When ordered Si$_{0.5}$Ge$_{0.25}$Sn$_{0.25}$ [P$\bar{4}$m2, #115] (biaxially strained by +1% in the (110) plane, cell otherwise fixed) is calculated with DFT-PBEsol (remark: doubtful: the gap is so narrow that the bands may be crossed or inverted), the theoretical band gap E$_{g}$ is 0.04 eV. We ran DFT-PBE on B1 MgS and found that its CBM effective mass is 0.34 mₑ. We ran DFT-PBEsol on ordered PbHf$_{0.5}$Ti$_{0.5}$O$_{3}$ [Pmm2, #25] and found that its wavenumber of the lowest-lying optical phonon at the Brillouin zone centre (negative if imaginary) is -35.40 cm-1. We ran DFT-PBEsol on HfNb2N3 [C2/m] and found that its E$_{f}$ is -1.49 eV atom⁻¹. We ran DFT-PBE on AgNO$_{3}$ [R3m, #160] and found that its cell volume per atom is 13.6 Å3/atom. When AgNO3 (Pbca) is measured, the volume is 12.97 Å³/atom (diffraction). When MoReS2Te2 [Imm2] (+1.2% biaxial strain in the (001) plane) is calculated with DFT-r2SCAN, the cell volume per atom is 22.4 Å3/atom. When MgPbO$_{2}$ [P4mm, #99] is calculated with rev-vdW-DF2, the D$_{calc}$ is 6.088 g/cm^3, the average nearest-neighbor distance ⟨d$_{NN}$⟩ is 2.146 Å, the cell length a is 3.996 Å, the c-axis lattice parameter is 13.50 Å and the average nearest-neighbor distance at the 4-coordinate Pb site is 2.336 Å. When MgFe2F8 [I422] is calculated with PBE+U, the cell length a is 5.072 Å and the c-axis lattice parameter is 10.04 Å. We ran SevenNet-l3i5 (machine-learned potential) on AgYSTe [R3m, #160] and found that its elastic constant C$_{11}$ is 63.27 GPa, its elastic constant C$_{12}$ is 55.35 GPa, its elastic constant C$_{13}$ is 33.34 GPa, its elastic constant C$_{33}$ is 58.74 GPa and its elastic constant C$_{44}$ is -13.93 GPa. We ran MACE-MPA-0 (machine-learned potential) on ordered Ba$_{0.5}$Ca$_{0.5}$RuO$_{3}$ [Imm2, #44] (remark: without LO-TO splitting) and found that its highest Γ-point phonon frequency is 570 cm-1. When Ba3GeO5 [I4/mcm] is calculated with DFT (LDA) (remark: doubtful), the cell volume per atom is 16.3 Å3/atom. When MnFe$_{4}$Co$_{3}$ [Cmm2, #35] (+0.75% (001) biaxial strain) is calculated with DFT-PBE, the net spin moment is 2.12 μB per atom. We ran PW91 on Pd$_{2}$HgAg [C2/m, #12] and found that its N(E$_{F}$) is 0.483 states/eV per atom. We ran vdW-DF-C09 on WHfS$_{2}$Te$_{2}$ [P$\bar{6}$m2, #187] (-1% (0001) biaxial strain) and found that its mean density of states in a window of roughly ±0.2 eV centred on E$_{F}$ is 0.485 states/eV per atom. We ran DFT-r2SCAN on Ga4Cl7 [R-3m] (at 2 GPa) and found that its cell length a is 6.717 Å, its c-axis lattice parameter is 41.19 Å, its D$_{calc}$ is 3.263 g/cm^3, its average nearest-neighbor distance ⟨d$_{NN}$⟩ is 2.393 Å, its d$_{min}$(Cl–first shell) is 2.164 Å and its longest Cl bond length in the first coordination shell is 2.351 Å. When Nb$_{3}$WO$_{8}$ [Cmmm, #65] (pressurized to 6 GPa) is calculated with DFT-PBEsol, the cell volume per atom is 11.2 Å3/atom. We ran r2SCAN+rVV10 on ordered Hf$_{0.375}$Ti$_{0.625}$Si [Pmm2, #25] (remark: doubtful: it includes the strain energy of another functional's geometry) and found that its E$_{f}$ is -0.51 eV atom⁻¹. When SnSiC2 [P63mc] is calculated with PET-MAD-S 1.6 (machine-learned potential), the bulk modulus K is 175 GPa. When a 2D sheet of HgSnCl$_{4}$ is calculated with DFT-PBE, the CBM depth below vacuum is 4.90 eV. We ran DFT-PBE on Ti$_{2}$Sb [I4/mmm, #139] and found that its E$_{f}$ is -0.47 eV atom⁻¹. When Ti$_{4}$PtSi$_{3}$ [Pm, #6] is calculated with SevenNet-l3i5 (machine-learned potential) (remark: without LO-TO splitting), the highest Γ-point phonon frequency is 382 cm-1. We ran rev-vdW-DF2 on K$_{2}$PbAs$_{2}$ [Ibam, #72] (remark: doubtful: it includes the strain energy of another functional's geometry) and found that its E$_{f}$ is -0.25 eV atom⁻¹. When ordered Mg$_{0.25}$Zn$_{0.75}$S [P3m1, #156] is calculated with HSEsol, the theoretical minimum direct band gap is 3.479 eV. In experiments on Mg0.25Zn0.75S (alloy, P63mc), the band gap is 3.95 eV (film, 300 K, optical transmission). When Rb2Sn2O3 [R-3m] (on the lattice of K2Sn2O3) is calculated with HSE06@PBE, the theoretical minimum direct band gap is 1.593 eV.